Task: estimate the HSE06 result for Cs2MnF6 (#164).
Answer: calculated band gap 5.44 eV

Task: estimate the HISS result for RbCl2 (#139).
Answer: calculated band gap 5.19 eV

Task: estimate the r²SCAN result for AgGaTe2 (#160).
Answer: calculated band gap 0.00 eV
In experiments on AgGaTe2 (chalcopyrite, I-42d), the band gap is 1.32 eV (300 K).

Task: estimate the PBEsol result for Pb2Hg2SSe3 (#8) (remark: doubtful: the gap is so narrow that the bands may be crossed or inverted).
Answer: calculated band gap 0.12 eV

Task: estimate the HSE06 result for Y5SeP4 (#166) (fixed Sc5SeP4 cell).
Answer: calculated band gap 0.00 eV

Task: estimate the rMS-RPBEl result for HfCrN (#129) (+2% [001] uniaxial strain, lateral dimensions fixed).
Answer: calculated band gap 0.00 eV

Q: What does r²SCAN give for AuScTe2 (I-42d)?
A: The calculated band gap is 1.17 eV.

Task: estimate the OFR2 result for WTa2Al8 (C2/m) (-2% uniaxial strain along [001]).
Answer: calculated band gap 0.00 eV

Task: estimate the TASK result for SiSn (#156).
Answer: calculated band gap 0.99 eV

Q: What does revTPSS give for Pb3Ti2SnO9 (Cm) (-3% uniaxial strain along [001])?
A: The calculated band gap is 2.33 eV.

Q: What does HSE06 give for Na2LiCa6N3Se3 (C2/m) (+1.5% biaxial strain in the (100) plane)?
A: The calculated band gap is 1.80 eV.

Task: estimate the HSE06 result for HfNiSi3 (#10).
Answer: calculated band gap 0.00 eV

Task: estimate the HSE06+D3(BJ) result for W2S3Se (#160) (-1.2% (0001) biaxial strain).
Answer: calculated band gap 1.38 eV

Task: estimate the MS-PBEl result for Sr2ScO3F (P4/nmm).
Answer: calculated band gap 4.15 eV
In experiments on Sr2ScO3F (K2MgF4-type layered perovskite, I4/mmm), the band gap is 5.38 eV (powder, diffuse reflectance spectroscopy).

Q: What does PBEsol give for CdBi2O6 (P-31m)?
A: The calculated band gap is 0.00 eV.

Q: What does HSE06 give for HgAlN3O6 (R3)?
A: The calculated band gap is 4.20 eV.

Task: estimate the HISS result for Ba4Pt (#221) ((001) in-plane biaxial strain of +1.5%, no out-of-plane cell relaxation).
Answer: calculated band gap 0.00 eV

Task: estimate the MS1 result for Mg3La3Pt2Pd (#189) (-1% (0001) biaxial strain).
Answer: calculated band gap 0.00 eV

Q: What does HSE06 give for Zr2IrCo (#166) (+1.5% shear, axes [110] and [001])?
A: The calculated band gap is 0.00 eV.

Task: estimate the SCAN+rVV10 result for Sn2Pb7Si (#8).
Answer: calculated band gap 0.00 eV

Task: estimate the GLLB-SC result for Mg3Zn3S2Se4 (P3m1) (at 2 GPa).
Answer: calculated band gap 3.20 eV

Task: estimate the HSE06 result for InGa2BSb4 (#115).
Answer: calculated band gap 0.29 eV

Task: estimate the r²SCAN result for BeCdHgTe3 (#156) (remark: doubtful).
Answer: calculated band gap 0.82 eV

Q: What does PBEsol give for Pb3Ge5 (R3m)?
A: The calculated band gap is 0.00 eV.

Q: What does optB86b-vdW give for Si2S3Se (Fmm2) (at 12 GPa)?
A: The calculated band gap is 0.00 eV.

Task: estimate the r²SCAN+D3(BJ) result for BiS (C2/m) (at 3 GPa).
Answer: calculated band gap 0.00 eV

Task: estimate the r²SCAN result for MgZr4Co5 (#123) (fixed MgTi4Co5 cell).
Answer: calculated band gap 0.00 eV

Q: What does HISS give for CuOF (#12) (fixed AgOF cell)?
A: The calculated band gap is 0.32 eV.

Task: estimate the HSE06 result for Sr2SnO4 (#14) (uniaxial strain ε = -0.8% along [010]).
Answer: calculated band gap 4.10 eV
Experimentally, unstrained Sr2SnO4 (Cmce) has an optical gap of 4.6 eV (roughly, at an unstated temperature, by optical absorption).

Q: What does GAM give for ZrMoSi (Pnma) (+1% biaxial strain in the (100) plane)?
A: The calculated band gap is 0.00 eV.

Task: estimate the PBEsol result for Ti6RuTeSe (#189).
Answer: calculated band gap 0.00 eV

Task: estimate the LAK result for HfRhAgSn (F-43m).
Answer: calculated band gap 0.00 eV